When BaZn4 (I4/mmm) is calculated with r²SCAN, the atomic volume is 21.8 Å³/atom.

When trigonal Ru2Ir7C (#156) is calculated with r²SCAN, the atomic volume is 13.2 Å³/atom.

When orthorhombic calcium sulfate (#40) (spin-restricted) is calculated with r²SCAN, the atomic volume is 12.7 Å³/atom. Experimentally, CaSO4 (Cmcm) has a volume of 12.72 Å³/atom (diffraction).

When tetragonal CaNiGeN (#129) is calculated with r²SCAN, the atomic volume is 14.7 Å³/atom.

When hexagonal BiAlTeO6 (#182) is calculated with HSE, the atomic volume is 12.4 Å³/atom.

When trigonal Li2Ni3Si (#164) is calculated with GGA-PBE, the atomic volume is 10.7 Å³/atom.

We ran r²SCAN on hexagonal Ba2Au2SiAs (#187) and found that its atomic volume is 27.5 Å³/atom.

When monoclinic Ag2MnHfS4 (#6) is calculated with r2SCAN+rVV10, the atomic volume is 20.3 Å³/atom.

We ran r²SCAN on hexagonal InTaSe2 (#187) and found that its atomic volume is 23.9 Å³/atom.

When rhombohedral CsSn2As2 (#166) is calculated with GGA-PBE, the atomic volume is 31.9 Å³/atom.

When hexagonal MgGa2 (#189) is calculated with GGA-PBEsol, the atomic volume is 18.3 Å³/atom. Experiment gives MgGa2 (P63/mmc) a volume of 19.01 Å³/atom (diffraction).

When tetragonal MgPt (#123) is calculated with r²SCAN, the atomic volume is 15.5 Å³/atom.

We ran r2SCAN+rVV10 on monoclinic Sr3SiI2 (#12) (spin-restricted) and found that its atomic volume is 37.8 Å³/atom.

When hexagonal PbNb3S6 (#193) is calculated with r²SCAN, the atomic volume is 22.0 Å³/atom.

When Y2PtZn (Fm-3m) is calculated with r²SCAN, the atomic volume is 21.7 Å³/atom.

When YBrCl6 (C2/c) is calculated with r2SCAN+rVV10, the atomic volume is 30.0 Å³/atom.

We ran HSE on PbBiO2Cl (Cmcm) and found that its atomic volume is 19.9 Å³/atom. When PbBiO2Cl (Cmcm) is measured, the volume is 19.49 Å³/atom (diffraction).

When orthorhombic Na3Au (#67) is calculated with GGA-PBEsol, the atomic volume is 28.2 Å³/atom.

When LiErO2 (I41/amd) is calculated with r²SCAN, the atomic volume is 12.2 Å³/atom. Experiment gives LiErO2 (I41/amd) a volume of 12.53 Å³/atom (diffraction).

When orthorhombic PbW2O2Cl6 (#71) is calculated with r2SCAN+rVV10, the atomic volume is 20.7 Å³/atom.

We ran r2SCAN+rVV10 on Li3B2 (P63/mmc) and found that its atomic volume is 13.3 Å³/atom.

We ran r²SCAN on LiAlCl4 (I-4) and found that its atomic volume is 26.9 Å³/atom. When LiAlCl4 (P21/c) is measured, the volume is 24.63 Å³/atom (diffraction).

We ran r2SCAN+rVV10 on rhombohedral sodium nitride (#166) and found that its atomic volume is 29.3 Å³/atom. Experimentally, Na3N (Pm-3m) has a volume of 26.37 Å³/atom (293 K, diffraction).

We ran r²SCAN on hexagonal Na2TaNbS4 (#187) and found that its atomic volume is 17.8 Å³/atom.